DFT results

Xe [Fmmm, no. 69] | MS0 (remark: doubtful: it includes the strain energy of another functional's geometry) | energy relative to the face-centred cubic (fcc) structure: 8.71 meV/atom
ScTiPd [P-62m, no. 189], on the lattice of ScTiNi | r2SCAN | electronic density of states near the Fermi level (within about 0.2 eV): 0.688 states/eV per atom
ordered Cs1.5Rb0.25K0.25AuP [Cm, no. 8] | PET-OMAD-S (machine-learned potential) | ΔHf: -0.45 eV atom⁻¹
SrLu2HfO6 [R-3, no. 148], on the lattice of SrLa2HfO6 | r2SCAN | θD from the mean sound velocity: 365.5 K
ScInCr2O8 [P-3m1, no. 164] | PBEsol | calculated electronic band gap: 1.44 eV
Ag6AsPTe8 [Pm, no. 6] | r2SCAN | ΔHf: -0.01 eV atom⁻¹
C18H12N6NiS4 [P-1, no. 2], at 1 GPa | LDA | average volume per atom: 10.8 Å³ per atom [expt.: C18H12N6NiS4 (P-1) at ambient pressure: volume = 12.39 Å³/atom (15 K, diffraction)]
ZnLuAlTe4 [I-4, no. 82] | BEEF-vdW | calculated electronic band gap: 1.74 eV
Ca2ZnO3 [P-3m1] | LDA+U | electron band mass: 0.38 mₑ
C2Br3N [P21/c, no. 14], at 1.5 GPa | HSE06+D3(BJ) | calculated electronic band gap: 4.42 eV
Ag2P2S7 [C2/m, no. 12] | r2SCAN | ΔHf: 0.01 eV atom⁻¹
Co2AuSn [P4/mmm, no. 123] | LDA | average volume per atom: 13.7 Å³ per atom
Si [P42/mnm, no. 136] | LDA | relative energy vs. the P43212 polymorph: 19.23 meV/atom
Co4Ga [I4/m, no. 87], -2.4% biaxial strain in the (001) plane | HSE06 | calculated electronic band gap: 0.00 eV
InS [Pnnm, no. 58], +1% uniaxial strain along [001] | PBEsol+D3(BJ) (remark: doubtful) | electron band mass: 0.45 mₑ [expt.: unstrained InS (orthorhombic, Pnnm): electron mass = 0.4 m_e]
Hf2BAs [Cmcm] | PBEsol | ΔHf: -0.79 eV atom⁻¹
BaSrMg5Cd5 [Pmmm] | PET-OMat-S (machine-learned potential) | average volume per atom: 27.1 Å³ per atom
Hf2TiWNi2Si6 [Cm, no. 8] | r2SCAN | average volume per atom: 14.8 Å³ per atom
AgAs2BiSe6, sheet | revTPSS | electron band mass: 0.15 mₑ
ordered In0.5Ga0.5As0.5Sb0.5 [Pmmn, no. 59], on the lattice of InAlAsSb | PBEsol | average nearest-neighbor distance: 2.819 Å | mean Ga-site bond distance (CN = 8): 2.945 Å
FePd7 [Fm-3m, no. 225] | SevenNet-0 (machine-learned potential) | VRH shear modulus G: 41.40 GPa | Young's modulus (Voigt–Reuss–Hill average): 114.6 GPa | elastic modulus C11: 189.1 GPa | elastic modulus C12: 152.1 GPa | elastic modulus C44: 70.41 GPa | ν (Hill average): 0.384
Ba2AlNbO6 [Fm-3m] | DSH | calculated electronic band gap: 5.59 eV
rhombohedral Cr2Se3, -2% biaxial strain in the (0001) plane | PBEsol | electronic density of states near the Fermi level (within about 0.2 eV): 0.250 states/eV per atom | spin polarization near EF: 70.82 % | largest local spin magnetic moment μ_spin: 2.827 μB | ΔE vs. the undeformed cell: 6.586 meV/atom | half-trace of the in-plane stress tensor (compression negative): -2.500 GPa [expt.: unstrained Cr2Se3 (R-3): ordered moment = 2.6 μB (for Cr, 6.5 K, quoted from the magnetic structure study of Adachi et al.)]
Cu2CdHfSe4 [Fmm2, no. 42] | r2SCAN | average volume per atom: 24.3 Å³ per atom